NaHMn2O5 (Cm) was studied in SCAN (remark: not the ground state), where its net magnetization equals 0.70 Bohr magnetons per atom.

Within PBE, Y3Fe4Sn4 (Immm) is found to have a net magnetization of 0.85 Bohr magnetons per atom.

Within LDA, TiWCo3Ni3 (Pmm2) (on the lattice of TiWRu3Ni3) is found to have a net magnetization of 0.07 Bohr magnetons per atom.

MnSb2VO6 (C2/c) was studied in PBE+U, where its net magnetization equals 0.60 Bohr magnetons per atom.

Within PBE, Fe3C2Ge (P63/mmc) is found to have a net magnetization of 0.31 Bohr magnetons per atom.

TlFeHf2F11 (C2/m) was studied in r2SCAN, where its net magnetization equals 0.27 Bohr magnetons per atom.

Within PBE, Gd2SeP (R-3m) (+1.5% (0001) biaxial strain, out-of-plane dimension fixed) is found to have a net magnetization of 0.00 Bohr magnetons per atom.

Within PBE, BaYAgCuO5 (P4mm) ((001)-plane biaxial strain: -1%) (remark: doubtful) is found to have a net magnetization of 0.05 Bohr magnetons per atom.

AgCrSSe (R3m) (at 1.5 GPa) was studied in PBEsol+U, where its net magnetization equals 0.75 Bohr magnetons per atom.

Within r2SCAN, post-perovskite calcium iridate (at 16 GPa) (remark: doubtful) is found to have a net magnetization of 0.20 Bohr magnetons per atom. In the lab, CaIrO3 (Cmcm) at ambient pressure shows a saturation moment per atom of 0.008 μB (polycrystal, 5 K, SQUID magnetometry).

MgCo6Ga6 (P6/mmm) was studied in PBE (remark: doubtful), where its net magnetization equals 0.27 Bohr magnetons per atom.

Within PBEsol, CePd2Ga2 (P4/nmm) ((110)-plane biaxial strain: +1.5%) is found to have a net magnetization of 0.14 Bohr magnetons per atom.

CdMnSiO5 (C2/c) was studied in PBE+U, where its net magnetization equals 0.38 Bohr magnetons per atom.

TiTaO4 (P-421m) was studied in AM05, where its net magnetization equals 0.14 Bohr magnetons per atom.

Within LDA, Ca3FeN3 (P63/m) is found to have a net magnetization of 0.00 Bohr magnetons per atom.

Within r2SCAN, NiZn3 (Pm-3m) (in the NiPt3 lattice) is found to have a net magnetization of 0.00 Bohr magnetons per atom.